Computed values

crystal  space group  case  experiment  functional  volume [Å³/atom]
Al2ClN  P3m1  at 4 GPa  -  rVV10  16.6
ZnCdTe2  P-4m2  -  -  GGA-PBE  32.8
NiO6Sr3Y  R-3c  -  -  PBE+U  14.4
SnGe  F-43m  -  -  LDA  27.6
Cu5Mo  R-3c  -1.5% biaxial strain in the (0001) plane  -  GGA-PBEsol  11.9
ordered Ga0.5Al0.5N  P3m1  -  -  r²SCAN  10.9
Ca2CrCu2O5  Cmmm  -  -  PBE+U  12.5
CuSe2Tl  I-42d  -  volume 24.81 Å³/atom (diffraction)  PET-OMat-S+D3(BJ) (machine-learned potential)  25.4
ordered In0.4Ga0.6As  R3m  -  -  AM05  25.0
AgAuSn2  P3m1  -  -  r²SCAN  23.1
BiIn2P2Sc  P-6m2  -  -  PBE+D3(BJ)  29.5
O6Pb2ScV  P4/mmm  -  -  PBEsol+U  12.4